First-principles data

Q: What does r²SCAN give for BeLiNaF4 in Pnma?
A: The volume is 10.8 Å³/atom.

Task: estimate the r2SCAN+rVV10 result for AlMgLi4 in P3m1.
Answer: volume 18.4 Å³/atom

Task: estimate the r²SCAN result for Hf15NbO32 in P1.
Answer: volume 11.5 Å³/atom

Task: estimate the HSE06+D3 result for wurtzite GaN in P63mc.
Answer: volume 11.1 Å³/atom
In experiments on it, the volume is 11.52 Å³/atom (diffraction).

Task: estimate the r²SCAN result for V2CuC in P63/mmc.
Answer: volume 11.3 Å³/atom

Q: What does r²SCAN give for Ta11HfSi24 in C2?
A: The volume is 14.5 Å³/atom.

Q: What does r²SCAN give for Zn4Pd4Ti3 in Immm?
A: The volume is 14.8 Å³/atom.

Task: estimate the HSE06+D3 result for tetragonal lead monoxide.
Answer: volume 19.1 Å³/atom
In experiments on it, the volume is 19.63 Å³/atom (78 K, diffraction).

Task: estimate the r²SCAN result for 2H-copper(I) aluminate in P63/mmc.
Answer: volume 9.9 Å³/atom
Measurements on it find a volume of 9.99 Å³/atom (diffraction).

Q: What does r²SCAN give for InMg8 in I4/mmm?
A: The volume is 22.5 Å³/atom.

Q: What does r2SCAN+rVV10 give for TbRbTe2 in R-3m?
A: The volume is 36.9 Å³/atom.

Q: What does HSE give for SnCa7Ge16O40 in C2?
A: The volume is 11.5 Å³/atom.

Task: estimate the r²SCAN result for GaNiLa2Si2 in Pmm2.
Answer: volume 21.7 Å³/atom

Q: What does r²SCAN give for BeCN2 in I-4m2?
A: The volume is 9.5 Å³/atom.

Task: estimate the r2SCAN+rVV10 result for Ag8Cu8Zn8Sn7ReSe32 in I-4.
Answer: volume 24.1 Å³/atom

Task: estimate the r²SCAN result for Ti15VN16 in Im-3m.
Answer: volume 9.4 Å³/atom

Task: estimate the r2SCAN+rVV10 result for Cd3TeSe2 in Fdd2.
Answer: volume 30.4 Å³/atom

Q: What does r²SCAN give for InKTe2 in I4/mcm?
A: The volume is 35.2 Å³/atom.
Experiment gives it a volume of 33.78 Å³/atom (296 K, diffraction).

Task: estimate the r2SCAN+rVV10 result for WSn3O6 in C2/c.
Answer: volume 16.2 Å³/atom

Q: What does r²SCAN give for Ga4Mg2Ca in C2/c?
A: The volume is 20.8 Å³/atom.

Task: estimate the r2SCANh result for Rb2BiI5O15 in Aem2.
Answer: volume 17.4 Å³/atom
Experimentally, it has a volume of 17.37 Å³/atom (298 K, diffraction).

Task: estimate the HSE result for NbLa3O7 in Cmcm.
Answer: volume 14.9 Å³/atom
Experimentally, it has a volume of 15.01 Å³/atom (diffraction).

Q: What does r2SCAN+rVV10 give for La3N2 in P-3m1?
A: The volume is 23.0 Å³/atom.

Task: estimate the r²SCAN result for RbPrTe4 in P4/nbm.
Answer: volume 37.7 Å³/atom
Experimentally, it has a volume of 36.39 Å³/atom (diffraction).

Task: estimate the r²SCAN result for Pd12Ba2Ge7 in P-6.
Answer: volume 17.6 Å³/atom

Q: What does r2SCAN+rVV10 give for Mg2CaAs2 in P-3m1?
A: The volume is 23.1 Å³/atom.
In experiments on Mg2CaAs2 (P-3m1), the volume is 23.26 Å³/atom (diffraction).

Q: What does r²SCAN give for Sc4Mg3O9 in R3?
A: The volume is 11.4 Å³/atom.

Q: What does r2SCAN+rVV10 give for AuInSe2 in Fdd2?
A: The volume is 27.1 Å³/atom.

Q: What does r2SCAN+rVV10 give for Zn3Rb2F8 in C2/m?
A: The volume is 15.9 Å³/atom.

Task: estimate the r2SCANh result for Ba16Te7SO40 in P-1.
Answer: volume 15.4 Å³/atom

Q: What does r2SCAN+rVV10 give for Ag18Bi5WSe18 in P1?
A: The volume is 23.4 Å³/atom.

Task: estimate the GGA-PBEsol result for In6Sc5 in P4/mmm.
Answer: volume 22.2 Å³/atom